[DFT-PBE] Mn2Co3Ni3 [Pmm2], +6.75% shear strain between [100] and [001]: net spin moment = 1.11 Bohr magnetons per atom
[DFT-PBEsol] alpha-cristobalite-like CO2 [P41212], -1.2% biaxial strain in the (001) plane (remark: without LO-TO splitting): highest optical phonon frequency at Γ = 1246 cm⁻¹ [experiment: CO2 (alpha-CO2 (cubic), Pa-3): highest zone-centre phonon = 2344 cm⁻¹ (film, 65 K, infrared transmission spectroscopy)]
[GFN1-xTB (tight binding)] hcp titanium: single-crystal elastic constant C44 = 46.85 GPa, Poisson's ratio (Voigt–Reuss–Hill average) = 0.337, isotropic aggregate V_P = 7.230 km/s, transverse sound velocity v_t of the polycrystalline aggregate = 3.587 km/s, Debye temperature derived from elastic moduli = 454.8 K [experiment: C44 = 46.7 GPa (hcp, single crystal, 298 K), Poisson's ratio = 0.321 (isotropic), longitudinal speed of sound = 6.1 km/s (isotropic), transverse speed of sound = 3.11 km/s (polycrystal, 293 K), Debye temperature = 415 K (α, A3)]
[DFT-PBEsol] TiPdSi2 [P21/m], at 6 GPa: density of states within about 0.2 eV of the Fermi energy = 0.326 states/eV per atom
[MACE-MPA-0 (machine-learned potential)] Ga [Cmce], -2.4% uniaxial strain along [010] (remark: without LO-TO splitting): highest optical phonon frequency at Γ = 199 cm⁻¹ [experiment: unstrained Ga (Cmce): highest zone-centre phonon = 246 cm⁻¹ (Raman scattering)]
[HSE06@PBE] WHfSi2O8 [Imm2], +2% biaxial strain in the (001) plane: calculated E_g (direct) = 1.400 eV
[DFT-PBE] rhombohedral LAO [R-3c]: average volume per atom = 11.2 Å^3/atom [experiment: volume = 10.85 Å³/atom (diffraction)]
[DFT-PBE] InGaP2 [Cm]: electron band mass = 0.07 mₑ [experiment: InGaP2 (alloy, F-43m): electron mass = 0.092 m_e (film, optically detected cyclotron resonance)]
[DFT-r2SCAN] zincblende gallium nitride [F-43m], +3% biaxial strain in the (001) plane: min. optical phonon freq. at Γ (imag. as negative) = 512.2 cm⁻¹, ⟨ε_∞⟩ = 5.672 [experiment: unstrained GaN (zinc blende, F-43m): electronic permittivity = 5.35 (single crystal, 300 K)]
[PET-OMAD-S (machine-learned potential)] hafnium titanate [Pmn21], +0.75% biaxial strain in the (001) plane: total energy per atom referenced to zero strain = 0.678 meV per atom, mean biaxial stress (tension positive) = 0.789 GPa
[DFT-PBE] MgZnGeSe4 [C2/m]: mean bond length between the Ge site and its 6 nearest neighbours = 2.687 angstrom
[DFT-PBEsol] ilmenite-type ZnSiO3 [R-3], at 4.5 GPa: average volume per atom = 8.9 Å^3/atom [experiment: ZnSiO3 (C2/c) at ambient pressure: volume = 11.05 Å³/atom (diffraction)]
[vdW-DF] NaCdHBr2 [Pmmm], at 5 GPa: average volume per atom = 21.1 Å^3/atom
[MACE-MPA-0 (machine-learned potential)] Al3InN4 [Pmmm]: average volume per atom = 9.7 Å^3/atom
[DFT (LDA)] antimony(III) telluride, two-dimensional crystal, +2% biaxial strain in its plane: min. optical phonon freq. at Γ (imag. as negative) = 49.37 cm⁻¹
[DFT-PBE] WMoO6 [P4mm], at 6 GPa: average volume per atom = 13.8 Å^3/atom
[DFT-r2SCAN] TbLaTe6, sheet: net spin moment = 0.75 Bohr magnetons per atom
[DFT-PBE] TaNb3C2N2 [R-3m], -1.6% biaxial strain in the (0001) plane: density of states within about 0.2 eV of the Fermi energy = 0.429 states/eV per atom, total energy per atom referenced to zero strain = 9.737 meV per atom, mean biaxial stress (tension positive) = -8.663 GPa
[DFT-PBEsol] rock-salt CsF [Fm-3m]: crystallographic density D_x = 4.804 g cm⁻³, mean nearest-neighbor separation = 2.972 angstrom, lattice parameter a = 5.944 angstrom, mean bond length between the F site and its 6 nearest neighbours = 2.972 angstrom [experiment: density = 4.65 g/cm³, a = 6.01 Å (cF8)]
[DFT (LDA)] Ti3S2Se2Te2 [C2/m]: formation energy = -1.20 eV per atom
[DFT (LDA)] MnFe2Ni3 [P4/mmm], -0.8% biaxial strain in the (001) plane: relative change in the (001) interplanar spacing = 0.795 %
[CHGNet 0.3.0 (machine-learned potential)] Ti3B2Si [P63/mmc], +0.8% biaxial strain in the (0001) plane: total energy per atom referenced to zero strain = 0.584 meV per atom, mean biaxial stress (tension positive) = 0.860 GPa
[PET-OMat-S (machine-learned potential)] TiNbMo2 [Imm2]: average volume per atom = 16.5 Å^3/atom
[DFT-PBEsol] ZrPt2NiGe4 [Pm]: formation energy = -0.45 eV per atom
[DFT-PBE] HfZr2SnO8 [P-4m2]: average volume per atom = 11.6 Å^3/atom
[PET-OMat-S (machine-learned potential)] CoAg2Al5 [P-3m1], -0.8% uniaxial strain along [0001]: average volume per atom = 15.6 Å^3/atom
[DFT-PBEsol] SrHfZn2 [P4/mmm]: density of states within about 0.2 eV of the Fermi energy = 0.614 states/eV per atom
[DFT-PBE] GaAlSb2 [P3m1], -4.5% biaxial strain in the (11-20) plane (remark: doubtful: the gap is so narrow that the bands may be crossed or inverted): calculated E_g (direct) = 0.072 eV
[Tersoff (force field)] Ge3Si5 [Pmm2], +4.5% biaxial strain in the (001) plane, other dimensions held: total energy per atom referenced to zero strain = 49.03 meV per atom, mean biaxial stress (tension positive) = 7.576 GPa
[DFT-PBEsol] Ga3AlP3As [Cm], +1.5% uniaxial strain along [010]: d_max from Ga to its first coordination shell = 2.444 angstrom, mean strain normal to the load axis = -0.361 %
[DFT-PBE] GaAlBAs3 [P3m1], -0.8% biaxial strain in the (0001) plane (remark: doubtful: the gap is so narrow that the bands may be inverted): hole conductivity effective mass (directional harmonic mean) = 0.122 mₑ
[vdW-DF-cx] InGaS2 [P-6m2]: formation energy = -0.74 eV per atom